Computed values

## AuNaTe₄ (P2/c)
PET-MAD-S 1.6 (machine-learned potential) results
remark: doubtful: it relaxed to a cell whose proportions differ from the given one's by over 8%
lowest optical phonon at the zone centre (negative if imaginary): 33.51 cm⁻¹

## CrSbS₃, ultrathin sheet, -1.2% biaxial strain in its plane
PBEsol results
net magnetic moment: 0.60 μB/atom

## CaC₂-I (I4/mmm)
AM05 results
volume: 15.7 Å³/atom
experiment: CaC2 (P-1): volume 16.32 Å³/atom (diffraction)

## orthorhombic perovskite TiFeO₃, +2% biaxial strain in the (100) plane, other dimensions held
PBEsol results
remark: not the ground state
largest spin moment on one atom: 3.593 μB
mean in-plane stress, positive in tension: 8.239 GPa
experiment: unstrained TiFeO3 (R-3): ordered moment 4 μB (for Fe, approximate, neutron diffraction)

## Ba4HfO6 (R-3c), on the lattice of Sr4HfO6
PBEsol results
calculated smallest direct gap: 3.136 eV

## Co₂CuAl₂ (R3m)
LAK results
net magnetic moment: 0.72 μB/atom

## CdSeMoO₆, ultrathin sheet, +1% biaxial strain in its plane
HSE06@PBE results
calculated band gap: 5.04 eV

## B₂NP (C2/m)
rev-vdW-DF2 results
volume: 12.2 Å³/atom

## CoNiSiS₄ (Cm)
MACE-MPA-0 (machine-learned potential) results
bulk modulus: 71 GPa

## ZrVN (Pmn2₁)
PBE results
formation energy: -0.98 eV/atom

## BaPbHf₂O₆ (Pmm2)
GW (G0W0@PBEsol) results
calculated smallest direct gap: 4.722 eV

## Ga₈P₅As₃ (Pm), +0.5% biaxial strain in the (100) plane
HSE06@PBE results
calculated smallest direct gap: 1.651 eV

## LaYSc₂O₆ (P6̄m2), +3% uniaxial strain along [1-100]
PET-OMAD-S (machine-learned potential) results
volume: 14.3 Å³/atom

## InGa2N3 (P3m1)
PET-MAD-S 1.6 (machine-learned potential) results
volume: 12.7 Å³/atom

## SnGe₂O₆ (C222)
rigid-ion Morse (force field) results
volume: 19.2 Å³/atom

## CsS₂ (I4/mmm)
PBEsol results
volume: 33.1 Å³/atom

## GaAlAsP (Pmm2)
PBEsol results
remark: without LO-TO splitting
highest zone-center phonon frequency: 422 cm-1

## BaSrNb₂O₆ (Fm3̄m)
vdW-DF-cx results
bulk modulus: 186 GPa

## zinc-blende TaC
PET-MAD-S 1.6 (machine-learned potential) results
bulk modulus: 225 GPa
experiment: TaC (Fm-3m): bulk modulus 330 GPa (298 K, isothermal)

## Mg₃Cd₄HgSe₈ (Pm)
SevenNet-0 (machine-learned potential) results
lowest optical phonon at the zone centre (negative if imaginary): 22.98 cm⁻¹

## MgCoO2 (R-3m)
rigid-ion Morse (force field) results
bulk modulus: 164 GPa

## SrZrCo₄As₄ (C2/m), spins ferromagnetic
PBEsol results
lattice constant a: 10.66 Å
lattice constant b: 3.922 Å
lattice constant c: 7.872 Å
density: 7.737 g/cm³
mean distance to the nearest neighbour: 2.418 Å
β of the conventional cell: 111.4 °

## GaInB₂N₄ (P4/mmm)
PBEsol results
volume: 9.0 Å³/atom

## Ge₂Sc₂O₅ (P3̄m1)
r²SCAN+rVV10 results
remark: doubtful
hole mass (harmonic mean over directions): 1.042 m_e